First-principles data

- Hf2ZrSiO8 (I-4m2), -0.75% biaxial strain in the (001) plane: r2SCAN mh* (harmonic average over directions) 2.636 m0, strain energy 1.842 meV atom⁻¹, mean biaxial stress (tension positive) -2.922 GPa
- monoclinic CoRu3GeSi3 (Pm): PBEsol DOS within ~0.2 eV of EF 0.581 states/eV per atom, spin polarization near the Fermi level -0.32 %, largest local spin magnetic moment μ_spin 0.378 μB
- cubic Li2CdPb intermetallic (Fm-3m): MACE-MPA-0 (machine-learned potential) volume per atom 20.5 Å³/atom; vs measured: volume 18.71 Å³/atom (diffraction)
- tetragonal Ca2HfMnBi4 intermetallic (P-4m2), +1.5% (001) biaxial strain: PBEsol unit-cell parameter a 4.474 Å, cell length c 10.90 Å, theoretical density 8.750 g/cm^3, average nearest-neighbor distance 3.075 Å, shortest center-to-vertex distance in the Mn coordination polyhedron 2.898 Å, longest Mn–X distance (X = first-shell neighbor) 3.164 Å
- monoclinic Sc2InAlN4 (scandium indium aluminum nitride) (P2/m), under uniaxial strain of +1.5% in the [001] direction: PBE volume per atom 11.3 Å³/atom
- rhombohedral LuSnPBr (R3m), +1.5% [0001] uniaxial strain, lateral dimensions fixed: LDA calculated energy gap 0.00 eV
- PdInSn2 (P-3m1), -1.2% biaxial strain in the (10-10) plane: PET-OMat-S (machine-learned potential) strain energy 1.349 meV atom⁻¹, mean biaxial stress (tension positive) -0.764 GPa
- Hf2Ti2C3N (R3m), +1.6% uniaxial strain along [1-100], other dimensions held: PET-OMAD-S (machine-learned potential) strain energy 3.882 meV atom⁻¹, σ (uniaxial, tension positive) 7.047 GPa
- trigonal GeSi3 (P3m1), (10-10) in-plane biaxial strain of +2%, no out-of-plane cell relaxation: PBE (remark: without LO-TO splitting) highest optical phonon frequency at Γ 466 cm-1; vs measured: Si0.75Ge0.25 (diamond-type random alloy, Fd-3m): highest zone-centre phonon 502 cm⁻¹ (film, 300 K, Raman scattering)
- argutite (GeO2), -1% (001) biaxial strain: LAK volume per atom 9.5 Å³/atom; vs measured: unstrained GeO2 (P42/mnm): volume 9.22 Å³/atom (diffraction)
- zinc-blende InP (F-43m), +2% biaxial strain in the (001) plane: GFN1-xTB (tight binding) (remark: without LO-TO splitting) highest optical phonon frequency at Γ 325 cm-1; vs measured: InP (F-43m): highest zone-centre phonon 304 cm⁻¹ (at room temperature, by Raman scattering, on a single crystal)
- BiSb3Te6, isolated sheet: BLYP EA 3.81 eV
- stannite Cu2CdSnS4 (I-42m): PBEsol melting point 901.1 K; vs measured: melting point 920 °C (tetragonal, incongruent (peritectic))
- zinc-blende ZnS, applied [001]–[110] shear of +2.25%: HSE06 calculated minimum direct energy gap 3.395 eV; vs measured: unstrained ZnS (zinc blende, F-43m): band gap 3.7 eV
- monoclinic Na4FeO3 (sodium iron oxide) (Cc), under uniaxial strain of +1% in the [001] direction: PBEsol largest local spin magnetic moment μ_spin 3.020 μB, strain energy 0.267 meV atom⁻¹, σ (uniaxial, tension positive) 0.567 GPa
- trigonal Ga5AlN6 (gallium aluminum nitride) (P31m), +0.75% (0001) biaxial strain: PET-OMat-S+D3(BJ) (machine-learned potential) strain energy 1.648 meV atom⁻¹, mean biaxial stress (tension positive) 3.072 GPa